Calculated properties

Q: What does r²SCAN+U give for Ni(HCO3)2 (Pbca)?
A: The shear modulus μ is 18 GPa and the Young's modulus of elasticity is 48 GPa.

Q: What does r2SCAN meta-GGA give for a (0001) slab of rhenium osmium nitride Re4OsN (P-6m2)?
A: The electron work function is 5.75 eV.

Task: estimate the r2SCAN meta-GGA result for the bismuth tungsten oxide Bi2W2O9 (Cmc21).
Answer: density 8.72 g/cm^3 and E_coh 5.53 eV atom⁻¹

Q: What does r²SCAN+rVV10 give for a (1 1 0) slab of strontium bismuth oxide Sr3Bi2O (Cmcm)?
A: The electron work function is 3.70 eV.

Task: estimate the HSE06 hybrid DFT result for Sr3SiO (P63cm).
Answer: total magnetic moment per atom 0.00 μ_B/atom

Task: estimate the HSE06 hybrid DFT result for the silver aluminum oxide AgAlO2 (Pna21).
Answer: calculated Eg^dir 2.64 eV and calculated fundamental gap including spin–orbit effects 2.35 eV
Measurements on AgAlO2 (Pna21) find a band gap of 2.95 eV (powder).

Task: estimate the HSE06 hybrid DFT result for Cd3SiO4F2 (P21/m).
Answer: calculated Eg^dir 3.04 eV, calculated fundamental gap including spin–orbit effects 3.01 eV, density 5.72 g/cm^3 and energy relative to competing phases 124 meV atom⁻¹

Task: estimate the r2SCAN meta-GGA result for Zr12As13 (P2/m).
Answer: ΔHf -1.25 eV atom⁻¹

Task: estimate the r2SCAN meta-GGA result for Na2SrMgP2O8 (C2/c).
Answer: density 3.57 g/cm^3, energy relative to competing phases -25 meV atom⁻¹ and E_coh 5.32 eV atom⁻¹

Q: What does HSE06 hybrid DFT give for the potassium magnesium sulfide K4MgS3 (P-1)?
A: The calculated Eg^dir is 3.75 eV.

Q: What does HSE06 hybrid DFT give for Si2OSeS2 (P-4n2)?
A: The calculated Eg^dir is 3.50 eV and the calculated fundamental gap including spin–orbit effects is 3.42 eV.

Q: What does r2SCAN meta-GGA give for the calcium copper silicide CaCu2Si2 (I4/mmm)?
A: The total magnetic moment per atom is 0.00 μ_B/atom.

Task: estimate the r²SCAN, harmonic result for Rh4Ga4Cu6YLaO24 (P23) (element: Y).
Answer: r2SCAN rms vibrational amplitude of Y per Cartesian direction at 298 K 0.081 Å

Task: estimate the r2SCAN meta-GGA result for the intermetallic Co2NiCuAl6 (11-20) surface (P3m1) (slab: large).
Answer: ΔE_CH3* (r2SCAN) 0.18 eV

Q: What does r²SCAN+U give for V6In4ZnPbO24 (C2/m)?
A: The incompressibility is 84 GPa.

Q: What does r2SCAN meta-GGA give for the copper titanium oxide Cu2Ti3O7 (P-1)?
A: The density is 4.32 g/cm^3, the energy relative to competing phases is 36 meV atom⁻¹ and the E_coh is 6.06 eV atom⁻¹.

Q: What does r2SCAN meta-GGA give for BaOsF6 (R-3) (remark: the magnetic order is undecided)?
A: The total magnetic moment per atom is 0.25 μ_B/atom.

Task: estimate the r²SCAN+rVV10 result for CdIn6SnTe8Se4 (P1).
Answer: total magnetic moment per atom 0.00 μ_B/atom

Q: What does r2SCAN meta-GGA give for the intermetallic DyAu2Al2 (1 1 2) surface (P4/nmm)?
A: The non-dissociative NH3 adsorption energy with the r2SCAN functional is -1.21 eV.

Task: estimate the r2SCAN meta-GGA result for CeTh6ZrO16 (R-3m) (remark: without LO-TO splitting).
Answer: maximum zone-center phonon frequency (no LO-TO splitting) 627 1/cm

Q: What does r2SCAN meta-GGA give for a (0 0 1) slab of yttrium cobalt silicide YCoSi2 (Cmcm) (non-spin-polarized)?
A: The surface energy is 1.57 J m⁻².

Q: What does r²SCAN+rVV10 give for Sn2MnS2Cl2 (C2/m)?
A: The ΔHf is -0.96 eV atom⁻¹.

Task: estimate the r2SCAN meta-GGA result for the aluminum niobium oxide AlNbO3 (P-6m2).
Answer: shear modulus μ 139 GPa and Young's modulus of elasticity 352 GPa

Q: What does HSE06 hybrid DFT give for CsY3F10 (Fm-3m)?
A: The calculated Eg^dir is 9.52 eV.

Q: What does r²SCAN+rVV10 give for Pt2AgSeS2 (C2/m)?
A: The shear modulus μ is 27 GPa and the Young's modulus of elasticity is 72 GPa.

Q: What does r2SCAN meta-GGA give for α-NaFeO2-type HfSrN2?
A: The density is 8.57 g/cm^3 and the E_coh is 6.06 eV atom⁻¹.

Q: What does BEEF-vdW, on RPBE's structures give for the (0001) surface of CoNi (R-3m) (slab: large)?
A: The energy of adsorption Ead of oxygen at the BEEF-vdW level is 0.26 eV.

Task: estimate the r2SCAN meta-GGA result for Sr3GeI2 (C2/m).
Answer: total magnetic moment per atom 0.00 μ_B/atom

Q: What does r2SCAN meta-GGA give for Zr2CuAs (P21/m)?
A: The average volume per atom is 18.0 A^3/atom.

Task: estimate the r2SCAN meta-GGA result for Rb6W2O9 (I4/m).
Answer: ΔHf -2.14 eV atom⁻¹

Task: estimate the r²SCAN+rVV10 result for AlBiGeO6 (P312).
Answer: incompressibility 206 GPa

Q: What does r2SCAN meta-GGA give for the rubidium nickel nitride RbNi15N3 (Cmmm)?
A: The density is 7.06 g/cm^3, the energy relative to competing phases is 76 meV atom⁻¹, the E_coh is 4.43 eV atom⁻¹ and the N(EF) is 0.74 per eV per atom.